We ran LDA on V7Ir in Im-3m and found that its electronic DOS in a window of about ±0.2 eV centered on the Fermi energy is 1.192 states/eV per atom, its Hill-averaged shear modulus GH is 58.95 GPa, its Young's modulus (Voigt–Reuss–Hill average) is 163.4 GPa, its single-crystal elastic constant C11 is 379.6 GPa, its single-crystal elastic constant C12 is 168.2 GPa and its single-crystal elastic constant C44 is 39.03 GPa. When CdHgZnTe₃ in I4mm (pressurized to 1 GPa) is calculated with vdW-DF-C09, the electronic DOS in a window of about ±0.2 eV centered on the Fermi energy is 0.457 states/eV per atom. We ran SG4 on Mg₂PdGaO₆ in R3 and found that its electronic DOS in a window of about ±0.2 eV centered on the Fermi energy is 0.582 states/eV per atom. We ran MS0 on Ti₃Nb₂C₄ in C2/m and found that its electronic DOS in a window of about ±0.2 eV centered on the Fermi energy is 0.332 states/eV per atom. When ordered Mg₀.₂₅Cd₀.₇₅Se in C2/m is calculated with vdW-DF, the electronic DOS in a window of about ±0.2 eV centered on the Fermi energy is 0.061 states/eV per atom. When MgPd2Ag in Fm-3m is calculated with optB88-vdW, the electronic DOS in a window of about ±0.2 eV centered on the Fermi energy is 0.226 states/eV per atom, the Hill-averaged shear modulus GH is 24.08 GPa, the Young's modulus (Voigt–Reuss–Hill average) is 67.36 GPa, the E − E(P4/mmm) is 8.06 meV per atom and the Poisson's ratio (Hill) is 0.399. When Fe₃Sn in P6₃/mmc (uniaxial [11̄00] strain of -0.5%) is calculated with AM05, the electronic DOS in a window of about ±0.2 eV centered on the Fermi energy is 0.679 states/eV per atom, the degree of spin polarisation around EF is -11.88 % and the maximum atom-resolved spin moment is 2.211 μB. Experiment gives unstrained Fe3Sn (P63/mmc) an ordered moment of 2.2 μB (for Fe, saturation magnetisation). When HfZrTiTe₆ in Cm (uniaxial [010] strain of -1%) is calculated with HSE06+D3(BJ), the electronic DOS in a window of about ±0.2 eV centered on the Fermi energy is 0.161 states/eV per atom. When Zr₆ZnSb₂ in P6̄2m is calculated with vdW-DF2, the electronic DOS in a window of about ±0.2 eV centered on the Fermi energy is 0.708 states/eV per atom. We ran optB88-vdW on ZnSnGePAs in P1 (+2% equibiaxial strain in (001), other strain components zero) and found that its electronic DOS in a window of about ±0.2 eV centered on the Fermi energy is 0.038 states/eV per atom. We ran LDA on Ti₂Ni in I4/mcm and found that its electronic DOS in a window of about ±0.2 eV centered on the Fermi energy is 1.545 states/eV per atom. We ran r2SCAN on Cu₂ZnVS₄ in I4̄ (at the lattice parameters of Cu₂ZnSnS₄) and found that its electronic DOS in a window of about ±0.2 eV centered on the Fermi energy is 0.338 states/eV per atom, its degree of spin polarisation around EF is 99.81 % and its maximum atom-resolved spin moment is 1.439 μB. When GdNiPb2 in P4/nmm (on the lattice of GdNiSb2) is calculated with EV93, the electronic DOS in a window of about ±0.2 eV centered on the Fermi energy is 0.655 states/eV per atom, the degree of spin polarisation around EF is -16.51 % and the maximum atom-resolved spin moment is 6.792 μB. We ran MS2 on Nb₃Al₂ in P4/mbm and found that its electronic DOS in a window of about ±0.2 eV centered on the Fermi energy is 0.394 states/eV per atom. When Ti₄CoCu₃ in I4mm is calculated with LDA, the electronic DOS in a window of about ±0.2 eV centered on the Fermi energy is 0.840 states/eV per atom. We ran PBEsol on CdGa3 in Cmmm (+2% uniaxial strain along [010], other dimensions held) (remark: doubtful: it relaxed to a cell whose proportions differ from the given one's by over 8%) and found that its electronic DOS in a window of about ±0.2 eV centered on the Fermi energy is 0.352 states/eV per atom, its average vF is 11.94 10⁵ m/s, its strain-induced change in total energy is 1.645 meV per atom and its uniaxial stress (+ tensile, − compressive) is 1.850 GPa. We ran HSE06 on Co₂Pd₂Ni₃ in Imm2 and found that its electronic DOS in a window of about ±0.2 eV centered on the Fermi energy is 0.309 states/eV per atom, its degree of spin polarisation around EF is -28.51 % and its maximum atom-resolved spin moment is 2.295 μB. When Ti₃Ni₂Cu in P3̄m1 is calculated with SCAN+rVV10, the electronic DOS in a window of about ±0.2 eV centered on the Fermi energy is 1.125 states/eV per atom. We ran r²SCAN+rVV10 on VTiMoS₆ in P3m1 (remark: doubtful: the average over energy may be far from the value at the Fermi level itself, and can even change the other way) and found that its electronic DOS in a window of about ±0.2 eV centered on the Fermi energy is 0.248 states/eV per atom. When BeHgCuS₃ in Imm2 is calculated with r2SCAN, the electronic DOS in a window of about ±0.2 eV centered on the Fermi energy is 0.372 states/eV per atom. We ran r2SCAN on Ru₃Co₂Rh₃ in Pmm2 (pressurized to 2.5 GPa) and found that its electronic DOS in a window of about ±0.2 eV centered on the Fermi energy is 1.037 states/eV per atom, its degree of spin polarisation around EF is 4.30 % and its maximum atom-resolved spin moment is 1.850 μB. When AgCuSe6 in C2/m (-2% biaxial strain in the (100) plane) is calculated with vdW-DF2, the electronic DOS in a window of about ±0.2 eV centered on the Fermi energy is 0.368 states/eV per atom. When Ti₂TaCu₃ in Cmmm is calculated with r2SCAN, the electronic DOS in a window of about ±0.2 eV centered on the Fermi energy is 0.918 states/eV per atom. When ordered In₀.₅Ga₀.₅As₀.₅Sb₀.₅ in P4/mmm is calculated with PBEsol, the electronic DOS in a window of about ±0.2 eV centered on the Fermi energy is 0.550 states/eV per atom and the average vF is 8.312 10⁵ m/s. When MnIrO₄ in P2/m ((100) in-plane biaxial strain of -1%) is calculated with rVV10, the electronic DOS in a window of about ±0.2 eV centered on the Fermi energy is 0.490 states/eV per atom, the degree of spin polarisation around EF is 47.06 %, the maximum atom-resolved spin moment is 2.597 μB, the strain-induced change in total energy is 2.265 meV per atom and the avg. in-plane stress (+ = tension) is -3.174 GPa. When BaTiP₂ in R3̄m (at the lattice parameters of BaHfP₂) is calculated with rev-vdW-DF2, the electronic DOS in a window of about ±0.2 eV centered on the Fermi energy is 0.282 states/eV per atom and the average vF is 4.371 10⁵ m/s. When YAgSi in P6̄2m (at the lattice parameters of LuAgSi) is calculated with rev-vdW-DF2, the electronic DOS in a window of about ±0.2 eV centered on the Fermi energy is 0.156 states/eV per atom. We ran TM on La₂Pt₅Si₂ in P4/mmm and found that its electronic DOS in a window of about ±0.2 eV centered on the Fermi energy is 0.430 states/eV per atom. When Ti₂WAl₂ in P4/mbm is calculated with HSE12s, the electronic DOS in a window of about ±0.2 eV centered on the Fermi energy is 0.473 states/eV per atom. We ran N12-SX on RuPd₂NiSi₄ in Pm and found that its electronic DOS in a window of about ±0.2 eV centered on the Fermi energy is 0.146 states/eV per atom. When ZrRuSi in P-62m (+4.5% uniaxial strain along [11-20]) is calculated with LAK, the electronic DOS in a window of about ±0.2 eV centered on the Fermi energy is 0.456 states/eV per atom. We ran PBEsol on L12 TiPd₃ (uniaxial [111] strain of -3.6%) and found that its electronic DOS in a window of about ±0.2 eV centered on the Fermi energy is 0.546 states/eV per atom, its average vF is 2.189 10⁵ m/s, its strain-induced change in total energy is 20.16 meV per atom and its uniaxial stress (+ tensile, − compressive) is -12.39 GPa.